{"formula": "SrLuCuS₃ (strontium lutetium copper sulfide)", "sg": "Cmcm", "xc": "r²SCAN", "density [g/cm³]": 5.55, "energy above competing phases [meV/atom]": -46, "cohesive energy [eV/atom]": 5.07}
{"formula": "Sm2Ni2Hg", "sg": "Cmmm", "xc": "r²SCAN", "formation energy [eV per atom]": -0.46}
{"formula": "CeTc4P2", "sg": "Cmmm", "xc": "r²SCAN", "largest atomic moment [μB]": 0.74, "magnetisation [T]": 0.00, "size of the spin polarisation at Fermi level [%]": 0.00, "lead of parallel spins over the best other order [meV per magnetic atom]": -9}
{"formula": "NiWO₄ (nickel tungsten oxide)", "sg": "P2/c", "case": "(010)-oriented surface", "xc": "r²SCAN", "adsorption energy of CO by r2SCAN [eV]": -0.66, "adsorption energy of H2O by r2SCAN [eV]": -0.99, "adsorption energy of CO less that of H2O by r2SCAN [eV]": 0.33}
{"formula": "Ag₂Cd(CO₃)₂", "sg": "R3̄", "xc": "HSE", "volume [Å³ per atom]": 12.5}
{"formula": "Mg₃Te₂Se", "sg": "Cc", "xc": "HSEsol", "computed least direct gap [eV]": 3.13, "density [g/cm³]": 3.70, "energy above competing phases [meV/atom]": 20}
{"formula": "MnNi6Zn", "sg": "Fm-3m", "xc": "r²SCAN", "formation energy [eV per atom]": -0.14}
{"formula": "AgMg₂AlS₄ (silver magnesium aluminum sulfide)", "sg": "Pmn2₁", "xc": "DD-r²SCANH with spin-orbit coupling", "computed band gap [eV]": 4.69}
{"formula": "CaHgO₂ (calcium mercury oxide)", "sg": "R3̄m", "xc": "r²SCAN", "bulk modulus [GPa]": 77}
{"formula": "Sc₃MgPt₂ intermetallic", "sg": "Fd3̄m", "case": "(100)-oriented surface", "xc": "r²SCAN", "surface energy [J/m²]": 1.52}
{"formula": "Na₃Ca₃AlP₄ (sodium calcium aluminum phosphide)", "sg": "P6₃mc", "case": "Si_P defect", "xc": "the study of a defect (r²SCAN, against HSE06's band edges, with one trapped carrier's self-interaction removed)", "defect's formation energy in mid-gap, under the growth that favours it [eV]": 0.80}
{"formula": "Y3IrO6", "sg": "R-3", "case": "interstitial Mg", "xc": "the study of a defect in HSE06 (with r²SCAN's lattice and size correction)", "defect's donor level by HSE06, below the conduction-band bottom [eV]": 3.22, "defect's acceptor level by HSE06, above the valence-band top [eV]": 2.23, "defect's deepest level by HSE06, from the nearer band edge [eV]": 1.70}
{"formula": "ScTi₂O₅ (scandium titanium oxide)", "sg": "Cc", "xc": "r²SCAN+U", "computed band gap [eV]": 0.71}
{"formula": "Al₃₁BSb₁₆P₁₆", "sg": "C2", "case": "(101)-oriented surface", "xc": "r²SCAN", "surface energy [J/m²]": 0.79}
{"formula": "NbS (niobium sulfide)", "sg": "Fm3̄m", "case": "spin-unpolarized", "xc": "r²SCAN", "volume [Å³ per atom]": 16.0, "expt.": "NbS (P-6m2): volume = 15.55 Å³/atom (diffraction)"}
{"formula": "BiTeBr", "sg": "P3m1", "case": "(0001) surface", "xc": "r²SCAN+rVV10", "surface energy [J/m²]": 0.15}
{"formula": "ordered Hf₀.₅Zr₀.₅Se₀.₅S₂.₅", "sg": "Pm", "xc": "r²SCAN", "volume [Å³ per atom]": 22.1}
{"formula": "Ni16Ti7GeO32", "sg": "P-43m", "xc": "HSE", "computed band gap [eV]": 4.30}
{"formula": "As₂Te₂S", "sg": "P2₁/c", "xc": "r²SCANh", "formation energy [eV per atom]": -0.06}
{"formula": "orthorhombic YVO₃", "case": "(001)-oriented surface", "xc": "r²SCAN", "surface energy [J/m²]": 1.64}
{"formula": "zircon-type YAsO4", "sg": "I41/amd", "xc": "r²SCAN", "bulk modulus [GPa]": 140, "expt.": "bulk modulus = 142 GPa (zircon, powder, 300 K, high-pressure XRD)"}
{"formula": "MnFe₃Si₄ (manganese iron silicide)", "sg": "R3", "case": "Beᵢ defect", "xc": "r²SCAN", "binding energy of one added Be atom [eV]": -1.60, "volume that one added Be atom takes up [Å³]": 10.2, "change of the cell's net moment with one Be atom added [μB]": -1.79}
{"formula": "omega-phase Zr", "case": "(112̄2)-oriented surface", "xc": "r²SCAN", "surface energy [J/m²]": 1.81, "expt.": "Zr (α (hcp), P63/mmc): mean surface energy = 1.9 J/m²"}
{"formula": "RuNbO₄ (ruthenium niobium oxide)", "sg": "C2/m", "xc": "r²SCAN", "formation energy [eV per atom]": -2.05}